DFT results

Ag2CaGe2 in I4/mmm; PET-MAD-S 1.6 (machine-learned potential); volume: 20.4 Å³ per atom [measured: volume 20.49 Å³/atom (diffraction)]
AlNi4PZn in P4/mmm; r2SCAN; volume: 11.7 Å³ per atom